Simulation summary

r²SCAN+SOC predicts that the (100) surface of Ba2TaAs3 (space group Cmcm) (19.2 Å film) (remark: doubtful) has an average DOS within approximately ±0.2 eV of the Fermi level of 0.294 states/eV per atom.
DFT (r2SCAN) gives Ir_{Hf} in dihafnium sulfide (Hf₂S) (space group P6₃/mmc) (1 in 16) a cell length a of 3.373 Å, a unit cell dimension c of 11.78 Å, an average distance from the impurity site to the 3 nearest atoms of 2.564 Å and a relative change in volume per atom of -0.190 %.
HISS gives a neutral As vacancy in Y6SiAs2Se3 (space group C2/m) (36-atom cell) an average DOS within approximately ±0.4 eV of the Fermi level of 0.269 states/eV per atom.
DD-r²SCANH predicts that Cs_{Ag}× in Cs₂LuAgCl₆ (space group Fm3̄m) (40-atom cell) has a theoretical width of the largest electronic gap close to E_F of 7.098 eV and a theoretical energy gap between occupied and unoccupied states of 7.098 eV.
DFT-PBEsol gives In_{Gd} in GdCuO₂ (space group P6₃/mmc) (1 in 8) a M_tot per cell of 49 Bohr magnetons and a largest on-site spin moment of 6.840 Bohr magnetons.
GW (G0W0@r²SCAN) predicts that Zn₃Ta₂O₈ (space group C2/c) has a theoretical width of the largest electronic gap close to E_F of 5.556 eV and a theoretical energy gap between occupied and unoccupied states of 5.556 eV. In experiments on it, the band gap is 4.5 eV (powder, UV-Vis diffuse reflectance).
hybrid DFT (HSE06) gives Sc₂BiSe (space group C2/m) a bulk modulus B of 75 GPa.
hybrid DFT (HSE06) gives the (110) surface of Rb3RhH6 (space group Fm-3m) (9.1 Å film) a CBM depth below vacuum of 1.63 eV.
hybrid DFT (HSE06) gives the (110) surface of Ti2V2GaS8 (space group Imm2) (9.7 Å film) an IP of 5.92 eV.
r²SCAN+rVV10 predicts that In_{Pd} in NbPd₂ (space group Immm) (1 in 18) has a substitution energy of 0.35 eV.
r²SCAN+D3(BJ) gives Au_{V} in tetragonal lanthanum vanadate (1 in 6) a M_tot per cell of 2 Bohr magnetons and a largest on-site spin moment of 0.386 Bohr magnetons.
optB86b-vdW predicts that V_{Sb}× in NaLi₂Sb (space group Fm3̄m) (32-atom cell) (remark: doubtful: the moment doesn't fit the electron count, so bands are partly filled on this k-mesh) has a M_tot per cell of 0.777 Bohr magnetons and a largest on-site spin moment of 0.012 Bohr magnetons.
DFT-PBEsol predicts that HfAg₅ (space group P4/mmm) has a theoretical energy gap of 0.00 eV.
hybrid DFT (HSE06) gives Fe_{Ga}× in ScFe₄Ga₄Al₄ (space group I4/mmm) (26-atom cell) an average DOS within approximately ±0.4 eV of the Fermi level of 0.298 states/eV per atom, a spin polarization around the Fermi energy of -23.07 %, a M_tot per cell of 21.72 Bohr magnetons and a largest on-site spin moment of 3.134 Bohr magnetons.
DFT (LDA) predicts that Ir_{Ta} (6-fold site) in Ta₃B₂ (space group P4/mbm) (1 in 18) (remark: doubtful: it includes the strain energy of another functional's geometry) has a substitution energy of 1.76 eV.
DFT-PBEsol predicts that the (010) Mg₂ScSn₃ surface (space group Cmmm) (14.3 Å film) has an average DOS within approximately ±0.2 eV of the Fermi level of 0.465 states/eV per atom.
HSE12s predicts that Ti3Zn3N (space group Fd-3m) has an average DOS within approximately ±0.4 eV of the Fermi level of 0.526 states/eV per atom.
hybrid DFT (HSE06) gives a (101̄0) surface slab of Ti₂ZnN (about 13 Å thick, with Zr for the outermost Ti) an average DOS within approximately ±0.2 eV of the Fermi level of 0.364 states/eV per atom.
MS2 gives Mg3HgTeSe3 (space group R3m) (remark: doubtful: it includes the strain energy of another functional's geometry) an energy relative to the composition-weighted average of Mg₃HgTe₄ and Mg₃HgSe₄ in their P4̄3m forms of 12.57 meV/atom.
hybrid DFT (HSE06) gives Rh₆Sn₆SbS₅ (space group P1̄) (middle pair) a theoretical energy gap between occupied and unoccupied states of 0.000 eV.
hybrid DFT (HSE06) predicts that Sc_{Y}× (site 2 of 2) in YScInN₃ (space group C2) (48-atom cell) has a theoretical width of the largest electronic gap close to E_F of 2.609 eV and a theoretical energy gap between occupied and unoccupied states of 2.609 eV.
TM gives Ag_{Au} (site 1 of 3) in Sr₂MgAu₄Ge₃ (space group P4̄m2) (1 in 16) (remark: doubtful: it includes the strain energy of another functional's geometry) a substitution energy of 0.26 eV.
DFT (r2SCAN) gives P_{Se} in yttrium fluoroselenide (YSeF) (space group Pnma) (1 in 8) a M_tot per cell of 1.002 Bohr magnetons and a largest on-site spin moment of 0.344 Bohr magnetons.
DFT-PBEsol predicts that the (110) TiFeIrGa surface (space group F4̄3m) (10.5 Å film) has an average DOS within approximately ±0.2 eV of the Fermi level of 0.633 states/eV per atom, a spin polarization around the Fermi energy of -38.02 % and a largest on-site spin moment of 1.716 Bohr magnetons.
r²SCAN+rVV10 predicts that gamma-copper molybdate (remark: doubtful: it includes the strain energy of another functional's geometry) has a formation energy of -1.65 eV/atom.
HISS predicts that a free-standing 2D crystal of zinc telluride (ZnTe) (space group R3̄m) (1 layer) has a theoretical minimum direct band gap of 2.210 eV and a hole eff. mass (directional harmonic avg.) of 0.243 m_e. In experiments on bulk ZnTe (cubic, F-43m), the band gap is 2.25 eV (300 K).
DFT-PBEsol predicts that the (100) surface of BiAlO3 (space group Pnma) (10.8 Å film) has a surface energy per unit area of 1.14 J/m2.
DFT-PBEsol predicts that the (110) surface of Mg2PdBi (space group P4/mmm) (7.0 Å film) has a work function φ of 3.97 eV.
DFT-PBEsol gives the (110) GaAlNP surface (space group Pmc2₁) (9.1 Å film) a surface energy per unit area of 0.78 J/m2.
DFT-PBEsol predicts that KAgReBrCl5 (space group P1) has a total magnetic moment per atom of 0.33 μB/atom.
HLE17 predicts that a free-standing 2D crystal of TiS₂I₂ (space group P1̄) (2 layers) has an IP of 7.30 eV.
SevenNet-0 (machine-learned potential) gives LuY₂Fe₃Co₆ (space group R3̄m) an elastic stiffness c44 of 28.44 GPa, a max. Γ phonon freq. (computed cell) of 255.0 cm-1, a Poisson's ratio ν_H in the Hill approximation of 0.352, a v_L (polycrystal) of 4.095 km s⁻¹, a speed of sound (shear waves, polycrystal) of 1.959 km s⁻¹ and a Debye temperature (elastic) of 268.4 K.